When CoFePt<sub>2</sub> (I-4m2, No. 119) is calculated with DFT-PBEsol, the ρ<sub>calc</sub> is 15.92 g/cm3, the mean nearest-neighbour distance is 2.644 angstrom, the lattice constant a is 3.739 angstrom, the unit cell dimension c is 7.538 angstrom and the average distance from the Fe site to its 12 nearest neighbors is 2.651 angstrom. When FeMgO<sub>2</sub> (C2/m, No. 12) is calculated with DFT-PBEsol (remark: not the ground state), the ρ<sub>calc</sub> is 4.922 g/cm3, the mean nearest-neighbour distance is 2.079 angstrom, the lattice constant a is 5.197 angstrom, the b lattice parameter is 2.927 angstrom, the unit cell dimension c is 5.218 angstrom and the conventional unit-cell parameter β is 107.6 degrees. When Na2TaNbO6 (Pmm2) is calculated with DFT-PBEsol, the ρ<sub>calc</sub> is 5.630 g/cm3, the mean nearest-neighbour distance is 2.054 angstrom, the lattice constant a is 3.923 angstrom, the b lattice parameter is 7.847 angstrom, the unit cell dimension c is 3.984 angstrom and the shortest Nb nearest-neighbor distance is 1.855 angstrom. When FeNi<sub>7</sub> (Fm-3m, No. 225) is calculated with DFT-PBE, the ρ<sub>calc</sub> is 8.817 g/cm3, the mean nearest-neighbour distance is 2.495 angstrom, the lattice constant a is 7.058 angstrom and the average distance from the Fe site to its 12 nearest neighbors is 2.495 angstrom. When Hf<sub>2</sub>NbSe<sub>6</sub> (Immm, No. 71) is calculated with DFT-PBE, the ρ<sub>calc</sub> is 7.559 g/cm3, the mean nearest-neighbour distance is 2.735 angstrom, the lattice constant a is 4.897 angstrom, the b lattice parameter is 6.629 angstrom, the unit cell dimension c is 12.50 angstrom and the average distance from the Nb site to its 8 nearest neighbors is 2.790 angstrom. When HgAl5 (P-6m2) is calculated with DFT-r2SCAN, the ρ<sub>calc</sub> is 5.270 g/cm3, the mean nearest-neighbour distance is 2.847 angstrom, the lattice constant a is 2.873 angstrom, the unit cell dimension c is 14.79 angstrom and the average distance from the Al site to its 12 nearest neighbors is 2.897 angstrom. We ran DFT-PBE on CdMg<sub>3</sub>O<sub>4</sub> (P3m1, No. 156) and found that its ρ<sub>calc</sub> is 3.887 g/cm3, its mean nearest-neighbour distance is 2.013 angstrom, its lattice constant a is 3.367 angstrom, its unit cell dimension c is 10.85 angstrom and its average distance from the Mg site to its 4 nearest neighbors is 2.014 angstrom. When C15 Al<sub>2</sub>Sc is calculated with DFT-PBEsol, the ρ<sub>calc</sub> is 3.081 g/cm3, the mean nearest-neighbour distance is 2.814 angstrom, the lattice constant a is 7.527 angstrom and the average distance from the Al site to its 6 nearest neighbors is 2.661 angstrom. As measured, it has a density of 3.017 g/cm³ (X-ray density) and a = 7.58 Å (powder XRD). When SSeSn (P-3m1, No. 164) is calculated with PBE+D3(BJ), the ρ<sub>calc</sub> is 5.526 g/cm3, the mean nearest-neighbour distance is 2.706 angstrom, the lattice constant a is 3.725 angstrom, the unit cell dimension c is 11.49 angstrom and the average distance from the Sn site to its 6 nearest neighbors is 2.732 angstrom. Experiment gives it a = 3.716 Å (CdI2 type (C6)). We ran DFT-PBE on NbO<sub>6</sub>SnSrTi (F-43m, No. 216) (+0.75% isotropic strain within the (001) plane) and found that its ρ<sub>calc</sub> is 5.667 g/cm3, its mean nearest-neighbour distance is 2.166 angstrom, its smallest first-neighbour distance of tin is 2.836 angstrom, its longest Sn–X distance (X = first-shell neighbor) is 2.854 angstrom and its strain component in the direction normal to (001) is -0.484 %. We ran rVV10 on MoReSe<sub>4</sub> (P-6m2, No. 187) and found that its ρ<sub>calc</sub> is 7.765 g/cm3, its mean nearest-neighbour distance is 2.565 angstrom, its lattice constant a is 3.382 angstrom, its unit cell dimension c is 12.91 angstrom and its average distance from the Se site to its 3 nearest neighbors is 2.565 angstrom. When Cu<sub>2</sub>IN (C2, No. 5) is calculated with DFT-PBEsol, the ρ<sub>calc</sub> is 5.763 g/cm3, the mean nearest-neighbour distance is 2.028 angstrom, the lattice constant a is 5.061 angstrom, the b lattice parameter is 5.057 angstrom, the unit cell dimension c is 6.525 angstrom and the conventional unit-cell parameter β is 112.3 degrees. We ran DFT-PBEsol on Ga<sub>6</sub>NbW<sub>2</sub> (C222, No. 21) and found that its ρ<sub>calc</sub> is 10.54 g/cm3, its mean nearest-neighbour distance is 2.615 angstrom, its lattice constant a is 4.895 angstrom, its b lattice parameter is 8.446 angstrom, its unit cell dimension c is 6.695 angstrom and its average distance from the Ga site to its 10 nearest neighbors is 2.751 angstrom. We ran DFT-PBE on As<sub>2</sub>Ga<sub>2</sub>In<sub>2</sub>PSb (Pmm2, No. 25) and found that its ρ<sub>calc</sub> is 5.101 g/cm3, its mean nearest-neighbour distance is 2.544 angstrom, its lattice constant a is 4.252 angstrom, its b lattice parameter is 8.513 angstrom, its unit cell dimension c is 6.041 angstrom and its average distance from the Ga site to its 4 nearest neighbors is 2.549 angstrom. When MgCdC12 (P6/mmm) is calculated with DFT-PBEsol, the ρ<sub>calc</sub> is 2.788 g/cm3, the mean nearest-neighbour distance is 1.655 angstrom and the lattice constant a is 4.313 angstrom. When sphalerite TeZn (+1% isotropic strain within the (110) plane) is calculated with DFT-PBEsol, the ρ<sub>calc</sub> is 5.668 g/cm3, the mean nearest-neighbour distance is 2.633 angstrom, the smallest first-neighbour distance of zinc is 2.633 angstrom, the longest Zn–X distance (X = first-shell neighbor) is 2.643 angstrom and the strain component in the direction normal to (110) is -0.692 %. Experimentally, unstrained TeZn (sphalerite, F-43m) has a density of 5.668 g/cm³.